DFT results

CsLaIr4Ge2Si2 in P4/mmm by r2SCAN meta-GGA → atomic volume 21 Å^3/atom
Pb8Tb18NiI18 in P-3m1 by r2SCAN+rVV10 → atomic volume 35 Å^3/atom
CsCa23Zr3TaO32 in Fmm2 by r2SCAN0 → atomic volume 15 Å^3/atom
HgSbP in P3m1 by r2SCAN+rVV10 → atomic volume 24 Å^3/atom
AlTaMoO6 in P21/c by r2SCAN+rVV10 → atomic volume 10 Å^3/atom
MnFe3GeTe2Br2 in P3m1 by r2SCAN meta-GGA → atomic volume 24 Å^3/atom
Pd2Ta5Mo2N6 in P63/mmc by r2SCAN+rVV10 → atomic volume 12 Å^3/atom
CoIrGe in Pnma by r2SCAN meta-GGA → atomic volume 13 Å^3/atom
β-CuI in P-3m1 by HSE06+D3 → atomic volume 25 Å^3/atom; vs expt.: CuI (F-43m): volume 27.74 Å³/atom (diffraction)
NdMg2Ni9 in R-3m by r2SCAN meta-GGA → atomic volume 13 Å^3/atom
CsRbMo3Tc3Sb3Se3 in P21/m by DFT-LDA → atomic volume 25 Å^3/atom
ordered In2Se2.5S0.5 in I-4m2 by r2SCAN+rVV10 → atomic volume 27 Å^3/atom
Ca7Cu16NiO32 in P2 by r2SCAN+U → atomic volume 11 Å^3/atom
LaGaC6 in P6/mmm by r2SCAN+D4 → atomic volume 12 Å^3/atom
Nd2O2S in P-3m1 by r2SCAN meta-GGA → atomic volume 19 Å^3/atom; vs expt.: volume 18.31 Å³/atom (diffraction)
BaCa7N4 in P21/m by r2SCAN+rVV10 → atomic volume 24 Å^3/atom
AsS3 in P321 by r2SCAN+rVV10 → atomic volume 29 Å^3/atom
Hf8C3N2 in C2/m by r2SCAN meta-GGA → atomic volume 15 Å^3/atom
PbO in Pnma by r2SCAN meta-GGA → atomic volume 20 Å^3/atom; vs expt.: PbO (P4/nmm): volume 19.83 Å³/atom (295 K, diffraction)
La2SiO5 in P21/c by HSE06 hybrid DFT → atomic volume 15 Å^3/atom
ZnGa4GeSi3O15 in P21/m by HSE06 hybrid DFT → atomic volume 12 Å^3/atom
KCo4Ga6 in Cmmm by r2SCAN meta-GGA → atomic volume 17 Å^3/atom
NaSr2InAs2Te in C2/m by r2SCAN+rVV10 → atomic volume 30 Å^3/atom
Cs3GeTe3 in C2/c by r2SCAN+rVV10 → atomic volume 44 Å^3/atom; vs expt.: volume 43.44 Å³/atom (diffraction)
PbB2O4 in Pccn by r2SCAN meta-GGA → atomic volume 12 Å^3/atom
KOsO3 in Cmmm by r2SCAN meta-GGA → atomic volume 13 Å^3/atom
LiNi3W4O16 in P-1 by r2SCAN+U → atomic volume 11 Å^3/atom
Pd9B in P-31m by r2SCAN meta-GGA → atomic volume 14 Å^3/atom
Ti2Ta18Hg3Cd in P4mm by r2SCAN meta-GGA → atomic volume 18 Å^3/atom
Ag2CdSiSe2S2 in C2 by HSE06 hybrid DFT → atomic volume 24 Å^3/atom
ZnIr2S4 in Fd-3m by r2SCAN meta-GGA → atomic volume 18 Å^3/atom
PbCdBr4 in P2/c by r2SCAN+rVV10 → atomic volume 31 Å^3/atom